DFT results

We ran DFT-r2SCAN on Zn2OH(OH) in Pmn21 and found that its net magnetic moment μ is 0.00 μB/atom.

We ran DFT-HSE06 on YWO<sub>4</sub> in P-1, #2 and found that its calculated band-gap energy is 2.13 eV.

We ran DFT-r2SCAN on RhTi2Te4 in C2/m and found that its average volume per atom is 23.6 Å³ per atom.

We ran DFT-HSE06 on BaSrLaAlO5 in P4/nmm and found that its heat of formation is -3.07 eV per atom.

When Bi2ZnO4 in Pnma is calculated with r²SCAN+rVV10, the volumetric mass density is 8.28 g/cm3, the E<sub>compound</sub> − E<sub>competing</sub> phases is 98 meV/atom and the crystal binding energy relative to isolated atoms is 3.90 eV per atom.

We ran DFT-r2SCAN on the hydrogen interstitial in LaNiB in P4/nmm, #129 (remark: in a cell of 24 atoms) and found that its H binding energy (one added atom) is 0.69 eV and its change in cell volume induced by one extra hydrogen atom is -2.6 Å3.

We ran DFT-r2SCAN on Ni2Po in P-3m1 and found that its volumetric mass density is 9.72 g/cm3, its crystal binding energy relative to isolated atoms is 3.79 eV per atom and its electronic density of states at the Fermi level N(E<sub>F</sub>) is 0.792 per eV per atom.

When Cs<sub>2</sub>BaSiO<sub>4</sub> in C2/m, #12 is calculated with DFT-r2SCAN, the shear modulus is 16 GPa and the Young's modulus E is 43 GPa.

When Sc<sub>3</sub>B<sub>2</sub>CHF in P3m1, #156 is calculated with DFT-r2SCAN, the B<sub>0</sub> is 126 GPa.

We ran DFT-PBEsol on LiRh<sub>5</sub>In<sub>4</sub> in C2/m, #12 and found that its B<sub>0</sub> is 160 GPa.

As measured, GeO2 (rutile, P42/mnm) has a band gap of 4.6 eV (single crystal, spectroscopic ellipsometry). When GeO2 in Pnma is calculated with DFT-HSE06, the calculated band-gap energy is 4.48 eV.

We ran r²SCAN, Reuss's bound at 300 K on Y<sub>3</sub>ReO<sub>7</sub> in C222<sub>1</sub>, #20 and found that its r2SCAN Reuss-averaged bulk modulus at 300 K is 147.1 GPa.

We ran DFT-r2SCAN on FeIrSn in F-43m and found that its B<sub>0</sub> is 155 GPa.

When La<sub>4</sub>Y<sub>2</sub>O<sub>9</sub> in C2/m, #12 is calculated with DFT-HSE06, the calculated band-gap energy is 5.43 eV.

We ran DFT-r2SCAN on Ta3Pt3WSe6S8 in P-3 and found that its net magnetic moment μ is 0.00 μB/atom.

We ran DFT-HSE06 on CuMgSbO<sub>4</sub> in Imma, #74 and found that its calculated minimum direct band gap is 0.69 eV.

We ran DFT-r2SCAN on Dy<sub>7</sub>As<sub>3</sub>Se<sub>6</sub> in P-31m, #162 (remark: 4f moments left out) and found that its net magnetic moment μ is 0.00 μB/atom.

When Li<sub>3</sub>TaTe<sub>4</sub> in P-43m, #215 is calculated with r²SCAN+rVV10, the volumetric mass density is 4.27 g/cm3, the E<sub>compound</sub> − E<sub>competing</sub> phases is 91 meV/atom and the crystal binding energy relative to isolated atoms is 3.64 eV per atom.

We ran r²SCAN+rVV10 on NaSrScZrZn<sub>6</sub> in R3m, #160 and found that its volumetric mass density is 4.80 g/cm3, its crystal binding energy relative to isolated atoms is 2.59 eV per atom and its electronic density of states at the Fermi level N(E<sub>F</sub>) is 0.579 per eV per atom.

We ran DFT-r2SCAN on the ZrCu<sub>4</sub>Cd(210) surface in F-43m, #216 and found that its surface energy is 1.91 J/m2.

When Na14Cd3Sb4O20 in P1 is calculated with DFT-r2SCAN, the E<sub>compound</sub> − E<sub>competing</sub> phases is 14 meV/atom and the crystal binding energy relative to isolated atoms is 3.79 eV per atom.

When Cu<sub>14</sub>MgHg<sub>6</sub>In<sub>13</sub>BS<sub>35</sub> in P1, #1 is calculated with r²SCANh, the net magnetic moment μ is 0.00 μB/atom.

When the PdPt<sub>2</sub>Cu(001) surface in Cmmm, #65 is calculated with DFT-r2SCAN, the WF is 5.13 eV.

When Pb<sub>15</sub>GdPS<sub>15</sub> in I4mm, #107 is calculated with HSEsol, the calculated band-gap energy is 0.69 eV.

We ran DFT-r2SCAN on the Hf<sub>3</sub>C<sub>2</sub>S<sub>2</sub>(0001) surface in R-3m, #166 (slab: large) and found that its ΔE_F* (r2SCAN) is 1.44 eV.

We ran a hydrogen-like model (on r²SCAN's band mass) on a fluorine-on-oxygen substitution in γ-NaAlO<sub>2</sub> (remark: a hydrogen-like estimate) and found that its min(E<sub>T</sub> − E<sub>V</sub>, E<sub>C</sub> − E<sub>T</sub>) for the deepest defect level in HSE06 is 0.17 eV and its dopant donor level below the CBM (HSE06) is 0.17 eV.

When Na<sub>2</sub>HgIn in F-43m, #216 is calculated with r²SCAN+rVV10, the average volume per atom is 23.2 Å³ per atom.

We ran DFT-r2SCAN on Gd<sub>12</sub>Al<sub>12</sub>O<sub>35</sub> in P1, #1 (remark: the magnetic order is undecided) and found that its largest site-resolved magnetic moment is 6.88 μB, its saturation magnetic polarisation J<sub>s</sub> is 0.00 T and its magnetic energy difference ΔE = E<sub>other</sub> − E<sub>FM</sub> (lowest-energy other order) is -3 meV per magnetic atom.

When the La<sub>3</sub>Pd<sub>4</sub>Zn<sub>7</sub>(112) surface in C2/m, #12 is calculated with DFT-r2SCAN, the WF is 3.43 eV.

When HfTa<sub>2</sub>N<sub>2</sub> in R-3m, #166 is calculated with DFT-r2SCAN, the net magnetic moment μ is 0.00 μB/atom.

We ran DFT-r2SCAN on the BaLa<sub>2</sub>NiS<sub>2</sub>(01-12) surface in P-3m1, #164 (no spin) and found that its surface energy is 0.51 J/m2.

As measured, MoO3 (molybdite, Pnma) has a density of 4.72 g/cm³. As measured, MoO3 (rhombic, Pnma) has a cohesive energy of 5.5367 eV per atom (0 K). When MoO<sub>3</sub> in P6<sub>3</sub>22, #182 is calculated with DFT-r2SCAN, the volumetric mass density is 4.07 g/cm3, the E<sub>compound</sub> − E<sub>competing</sub> phases is 17 meV/atom and the crystal binding energy relative to isolated atoms is 5.59 eV per atom.